Within SevenNet-l3i5 (machine-learned potential), PdGaO₂ in P6₃/mmc is found to have an incompressibility of 157 GPa. Pd₈Ag in I4/mmm was studied in PBEsol, where its incompressibility equals 193 GPa. Within Stillinger-Weber (force field), CdHg₄Se₃Te₂ in Imm2 is found to have an incompressibility of 47 GPa. Within PBEsol, Li₂ZnBr₄ in I4̄ is found to have an incompressibility of 14 GPa. Ti₂Si₃C₅ in R3m was studied in PET-OMAD-S (machine-learned potential), where its incompressibility equals 186 GPa. Pd₄AgAl₅ in P4/mmm was studied in PET-OMat-S (machine-learned potential), where its incompressibility equals 132 GPa. AlPTeSe₃ in P1 was studied in PBEsol, where its incompressibility equals 21 GPa. Within PBEsol, Zr₃MoCN₃ in Amm2 is found to have an incompressibility of 271 GPa. Within HSE06, SrMgZn₂Ge₂ in P3̄m1 is found to have an incompressibility of 53 GPa. LuScCu₄O₈ in I4̄ was studied in PBEsol, where its incompressibility equals 182 GPa. Pd₄Pt₄Ag in I4/mmm was studied in EAM (force field), where its incompressibility equals 232 GPa. BaSrW₂O₈ in I4̄ was studied in LDA, where its incompressibility equals 78 GPa. KLiTe in Pnma was studied in PET-OMat-S (machine-learned potential), where its incompressibility equals 19 GPa. CaIrGaZn in R3m was studied in PET-OMAD-S (machine-learned potential), where its incompressibility equals 64 GPa. Within PBEsol, Sc₃Zn₂Cd in P4/mmm is found to have an incompressibility of 80 GPa. Sr₂IrRuFe₂Si₄ in C222 was studied in PET-OMat-S (machine-learned potential), where its incompressibility equals 70 GPa. CuTlSe2 in I-42d was studied in PET-OMAD-S (machine-learned potential), where its incompressibility equals 55 GPa. SrInGaSnO₆ in R3 was studied in PBEsol, where its incompressibility equals 144 GPa. Within PBEsol, Cs₂AlVTe₄ in C2 is found to have an incompressibility of 12 GPa. Within rVV10, WNbS2TeSe in Pm is found to have an incompressibility of 46 GPa. Within PBEsol, BaZn3Ga in I4mm is found to have an incompressibility of 53 GPa. Within PBEsol, TiNi₆P₄ in P6̄m2 is found to have an incompressibility of 210 GPa. Ru₄Al₃Sn in Pmmm was studied in PET-OMat-S (machine-learned potential), where its incompressibility equals 193 GPa. BaSc₂Mg in Fm3̄m was studied in PET-OMat-S (machine-learned potential), where its incompressibility equals 29 GPa. Within PBEsol, scheelite-type YVO₄ is found to have an incompressibility of 154 GPa. In the lab, it shows a bulk modulus of 138 GPa (powder, high-pressure XRD). SrMgTiPt₂ in I4̄m2 was studied in HSE06, where its incompressibility equals 92 GPa. ScRhGaAl₄ in P4/mmm was studied in PBEsol, where its incompressibility equals 107 GPa. Within PBEsol, K2PtSb2 in Cmcm is found to have an incompressibility of 18 GPa. Within HISS, LaPtAsO6 in P312 is found to have an incompressibility of 181 GPa. K2CaCdSb2 in P-4m2 was studied in PBEsol, where its incompressibility equals 23 GPa. Within MACE-MPA-0 (machine-learned potential), RhCuAl₆ in P4/mmm is found to have an incompressibility of 117 GPa. RbSiH₃ in P2₁/m was studied in LDA, where its incompressibility equals 17 GPa.